Computed values

| Formula | Space group | System | Functional | Remark | Compression modulus [GPa] | experiment |
|---|---|---|---|---|---|---|
| rock-salt NaCl | Fm-3m | - | DFT-PBE | - | 24 | bulk modulus 24 GPa (300 K) |
| ZnTe | F-43m | +1% [111] uniaxial strain | DFT-PBEsol | - | 50 | unstrained ZnTe (F-43m): bulk modulus 51 GPa |
| Ti3VCN3 | P4mm | - | SevenNet-l3i5 (machine-learned potential) | - | 281 | - |
| BPS4 | I-4 | - | DFT-PBEsol | - | 39 | - |
| Ta3AlC | Pm-3m | - | PET-OMAD-S (machine-learned potential) | - | 211 | - |
| Ba7Sr | Fm-3m | - | DFT-PBEsol | - | 9 | - |
| Ta3NbC4 | Pm-3m | - | DFT-PBE | - | 320 | - |
| Ti3AlB | Pm-3m | - | DFT-PBEsol | - | 137 | - |
| HfTaTi2N4 | I-4m2 | - | DFT-PBEsol | - | 307 | - |
| cubic HgTe | F-43m | - | PET-OMAD-S (machine-learned potential) | - | 38 | bulk modulus 42.3 GPa (zincblende) |
| AlBNAs | R3m | -3% [0001] uniaxial strain | DFT-PBEsol | - | 166 | - |
| CdInGaTe4 | I-4 | - | DFT-PBEsol | - | 29 | - |
| VAlNAs | P3m1 | - | MACE-MPA-0 (machine-learned potential) | doubtful: it relaxed to a cell whose proportions differ from the given one's by over 8% | 104 | - |
| carobbiite (KF) | - | - | PET-OMAD-S (machine-learned potential) | - | 31 | bulk modulus 31.6 GPa (rock salt, 295 K, adiabatic, from single-crystal constants, ultrasonic pulse) |
| Au3Pb | Pm-3m | - | DFT-PBEsol | - | 112 | - |
| GaAl2NSb2 | Cm | - | PET-MAD-S 1.6 (machine-learned potential) | - | 70 | - |